First-principles data

La$_3$Al$_2$I$_2$ (P$\bar{1}$, triclinic), Si$_\text{Al}$ center (3-fold site), on 1 of 8 sublattice sites / vdW-DF3-opt2 (remark: doubtful: it includes the strain energy of another functional's geometry) / substitutional energy: -0.77 eV
Ga4Al3As7 (Imm2), neutral Al interstitial, 28-atom cell / r²SCAN0 (remark: doubtful: the moment doesn't fit the electron count, so bands are partly filled on this k-mesh) / calculated electronic gap between occupied and empty levels: 0.000 eV / net spin magnetisation per cell: 1.5 Bohr magnetons / maximum site-projected spin moment: 0.299 Bohr magnetons
HfTi$_4$N (P$\bar{1}$, triclinic) / DFT (r2SCAN) / unit-cell parameter a: 5.217 Å / unit-cell edge length b: 5.683 Å / c-axis lattice parameter: 7.127 Å
Na$_2$HOBr (P2$_1$/m, monoclinic), (010) surface plane, 7.4 Å thick film / DFT (LDA) / IP: 6.06 eV
Cu2HgSnSSe3 (Cm, #8), As at the Se position (AsSe) (site 1 of 2), substitution level 1/12 / hybrid DFT (HSE06) (remark: doubtful: it includes the strain energy of another functional's geometry) / substitutional energy: 1.30 eV
NbAu$_2$ (P6/mmm, hexagonal), Ga$_\text{Nb}$ center, on 1 of 9 sublattice sites / PBEsol+D3(BJ)+SOC (remark: doubtful) / substitutional energy: 1.28 eV
silver gallium telluride (I$\bar{4}$2d, tetragonal) / r²SCAN0 / average volume per atom: 30.3 A^3/atom; vs measured: volume 29.51 Å³/atom (diffraction)
Ni$_2$AuZn (I$\bar{4}$m2, tetragonal) / DFT-PBEsol / formation enthalpy: -0.11 eV/atom
PtSbAs (P2$_1$3, cubic), (001) surface plane, 15.6 Å thick film / rMS-RPBEl / calculated energy band gap: 0.00 eV
B1 potassium bromide / GW (G0W0 from r²SCAN) / calculated largest eigenvalue gap in the neighborhood of the Fermi level: 6.950 eV / calculated electronic gap between occupied and empty levels: 6.950 eV; vs measured: band gap 7.4 eV
manganese germanium nitride (Pna2$_1$, orthorhombic), Sb$_\text{Ge}$ center, on 1 of 8 sublattice sites / DFT-PBEsol / net spin magnetisation per cell: 0.969 Bohr magnetons / maximum site-projected spin moment: 3.651 Bohr magnetons
CdHg$_2$S$_3$ (Imm2, orthorhombic), (100) surface plane, 12.4 Å thick film / vdW-DF3-opt2 / E$_{vac}$ − E$_{CBM}$: 5.20 eV